* LuNi3 (P-4m2): r2SCAN site magnetic moment (max.) 0.60 Bohr magnetons, saturation magnetization 0.15 T, unsigned degree of spin polarisation at E$_{F}$ 51 %, magnetic energy difference ΔE = E$_{other}$ − E$_{FM}$ (lowest-energy other order) 11 meV per magnetic atom
* Zn$_{2}$SiO$_{4}$-III (Pnma): a search for surface states (r²SCAN) (remark: may differ on a face or cut of like energy) calculated intrusion of empty surface bands into the bulk gap 0.00 eV, calculated extent of occupied surface states into the band gap 0.38 eV, calculated portion of the bandgap spanned by surface states 0.38 eV
* Ni$_{9}$Sc$_{2}$O$_{12}$ (C2/m): r²SCAN+U (remark: the magnetic order is undecided) magnetization M 0.26 Bohr magnetons per atom
* Y$_{3}$Al (Cmcm): r2SCAN ΔE$_{f}$ -0.18 eV per atom
* H$_{2}$BPO$_{5}$ (P1): HSE06 calculated minimum vertical gap between the valence and conduction bands 8.84 eV
* BaHfTi$_{3}$N$_{5}$ (Cmcm): r2SCAN ΔE$_{f}$ -1.71 eV per atom
* CaMgBe$_{2}$Te$_{4}$ (I$\bar{4}$): r²SCAN+rVV10 density ρ 4.24 g/cm³, energy relative to competing phases 160 meV per atom, cohesive energy 3.54 eV per atom
* Ti$_{3}$Ni$_{3}$Sb$_{4}$ (I$\bar{4}$3d): r2SCAN magnetization M 0.00 Bohr magnetons per atom
* Li$_{2}$ZrSnS$_{4}$ (P2/c): r²SCAN+D3 volume per atom 19.6 A^3/atom
* Rh$_{2}$Pd$_{6}$ZnIn$_{7}$ (P4/mmm): r²SCAN+rVV10 bulk modulus B 153 GPa
* Pd$_{3}$Cu$_{21}$Ag$_{2}$Au$_{10}$ (C2/m): r2SCAN bulk modulus B 155 GPa
* KNb$_{3}$O$_{8}$ (Pmmn): HSE06 volume per atom 15.6 A^3/atom; vs measured: KNb3O8 (Cmcm): volume 14.91 Å³/atom (diffraction)
* LaNi4Ir (Cmmm): r2SCAN G-modulus 70 GPa, Young's modulus E 183 GPa
* Mg2Cr8Ir4Pd9Ag (P4/mmm): r2SCAN magnetization M 0.00 Bohr magnetons per atom
* Pd30Zn4As (C2/m), interstitial C: r2SCAN E$_{b}$ of one added C atom -0.45 eV, change in cell volume induced by one extra carbon atom 10.9 Å3, change in the cell's net magnetic moment due to a single carbon interstitial -3.57 Bohr magnetons
* HfZrAgH$_{3}$(001) (P4/nmm): RPBE RPBE-calculated hydrogen adsorption energy ΔE_H* 0.02 eV, RPBE-calculated nitrogen adsorption energy ΔE_N* -0.47 eV, RPBE adsorption energy difference E$_{ads}$(H) − E$_{ads}$(N) 0.49 eV
* Nb$_{2}$SiS$_{6}$ (P$\bar{3}$m1): r²SCAN+rVV10 G-modulus 32 GPa, Young's modulus E 79 GPa
* Lu$_{6}$Nb$_{2}$C$_{7}$ (Fm$\bar{3}$m): r2SCAN density ρ 10.31 g/cm³, energy relative to competing phases 61 meV per atom, cohesive energy 6.68 eV per atom, Fermi-level density of states 0.26 per eV per atom
* La7Cu8GaO16 (P-1): r²SCANh magnetization M 0.00 Bohr magnetons per atom
* ZrZn4 (Fm-3m), interstitial H: revTPSS (remark: in a cell of 30 atoms) E$_{b}$ of one added H atom 0.25 eV, change in cell volume induced by one extra hydrogen atom 1.5 Å3
* NiIrSi (F$\bar{4}$3m): r2SCAN volume per atom 13.4 A^3/atom
* Ni4H3 (I4/mmm), (112) surface: r2SCAN vacuum work function 5.20 eV
* CaGa$_{2}$SiO$_{6}$ (P$\bar{1}$): HSE06 calculated minimum vertical gap between the valence and conduction bands 5.52 eV, calculated E$_{g}$^SOC 5.39 eV
* Y$_{7}$Pt$_{3}$ (P6$_{3}$mc): r2SCAN volume per atom 26.9 A^3/atom